DFT results

stannite BeCu2SnSe4 in No. 121 by HSE => calculated smallest direct gap 0.619 eV
Zr3TiO8 in No. 215 by HSE => calculated band gap 5.21 eV
L12 YPt3 by LDA => density of states within about 0.2 eV of the Fermi level 0.698 states/eV per atom, mean Fermi velocity 4.141 10⁵ m/s
CsMg4SbP2 in No. 123 by r²SCAN => volume 27.7 Å³ per atom
Lu4Sb2BiAs in No. 160, R3m ordering, 30% unlike pairs by r²SCAN => density of states within about 0.4 eV of the Fermi level 0.136 states/eV per atom, energy relative to the R-3m order with 40% unlike pairs 0.041 meV/atom
ZrPdCuIn in F-43m by GGA-PBEsol => bulk modulus 145 GPa
lead(II) tungstate in No. 15, cell parameters taken from CeWO4 by r²SCAN => calculated band gap 1.77 eV [observed: unstrained PbWO4 (I41/a): band gap = 4.7 eV (thermoluminescence and photocurrent)]
IrSbS in No. 14 by r²SCAN => density 9.920 g/cm³, mean distance to the nearest neighbour 2.466 Å, lattice constant a 6.261 Å, lattice constant b 6.074 Å, lattice constant c 6.269 Å, β of the conventional cell 103.6 ° [observed: IrSbS (tolovkite, P213): density = 10.5 g/cm³ (calculated from X-ray cell)]